Computed values

crystal	space group	functional	result	expt.
BaSr$_2$Au$_4$	Immm	r2SCAN	spectral width of the indefinite-permittivity range 0.00 eV; average interband ε₂ between 800 and 2500 nm 19	-
CaLaPt	P4/mmm	r2SCAN	DOS at E$_F$ 0.69 per eV per atom	-
Ba$_2$InGaS$_5$	Cmc2$_1$	r2SCAN+rVV10 shifted to the HSE06 gap	a-axis refractive index at 589 nm 2.49; refractive index along the b axis at 589 nm 2.41; refractive index for 589 nm light polarised parallel to the c-axis 2.44	-
LaZrFe$_2$Ge$_2$C	Cm	r2SCAN	magnetic moment per atom 0.00 μB per atom	-
K2EuP4O12	#82	r2SCAN	potassium 3p occupation number per atom 6.0; barycentre of the filled part of the K 3p band referenced to the valence band edge E$_v$ -16.29 eV; europium 5d occupation number per atom 0.8; barycentre of the filled part of the Eu 5d band referenced to the valence band edge E$_v$ -8.27 eV; europium 4f occupation number per atom 7.0; barycentre of the filled part of the Eu 4f band referenced to the valence band edge E$_v$ -0.06 eV	-
Fe4NiPd15	P4/mmm	r2SCAN	⟨q$_{Bader}$⟩(Fe) 0.85 e; ⟨q$_{Bader}$⟩(Ni) 0.39 e; ⟨q$_{Bader}$⟩(Pd) -0.25 e	-
KCu$_2$RuBr$_8$	P-1	r2SCAN+rVV10	shortest Cu–Br distance 2.37 Å; shortest Ru–Br distance 2.44 Å; shortest K–Br distance 3.23 Å	-
K$_2$PdCl$_4$	P4/mmm	r2SCAN+rVV10	volume 28.1 Å³ per atom	volume 28.77 Å³/atom (diffraction)
CsCeTiS$_4$	P2$_1$/m	r2SCAN+rVV10 shifted to the HSE06 gap	long-wavelength refractive index 2.09; clamped-ion dielectric permittivity ε(∞) 4.35; refractive index at 589 nm 2.16; static electronic birefringence 0.108; refractive-index anisotropy at 589 nm 0.135; V$_d$ 21	-
Y6Ir5Ga7	P63/mcm	r2SCAN	ΔE$_f$ -0.93 eV atom⁻¹	-
Y$_3$Mg$_3$PtAl$_2$	P-62m	r2SCAN	ΔE$_f$ -0.57 eV atom⁻¹	-
Ba2AlOsO6	Fm-3m	r2SCAN	formation energy relative to the convex hull 21 meV/atom; cohesive energy of the solid 5.83 eV atom⁻¹; crystal density 7.89 g/cm3; formation enthalpy with spin-orbit coupling -2.547 eV atom⁻¹	-
Ge$_5$Se$_6$	C2/m	r2SCAN	C$_{46}$ 5.1 GPa	-
Hf$_2$TiN$_2$	Pnma	r2SCAN	spectral width of the indefinite-permittivity range 0.00 eV; average interband ε₂ between 800 and 2500 nm 33	-
Y$_6$C$_2$Se$_2$S	C2/m	r2SCAN	small-sphere absorption in water over the 400–700 nm range 17 μm²/μm³; small-sphere absorption in water over the 700–1350 nm range 13 μm²/μm³	-
La$_3$Pd	Pnma	r2SCAN	⟨q$_{Bader}$⟩(La) 0.62 e; ⟨q$_{Bader}$⟩(Pd) -1.85 e	-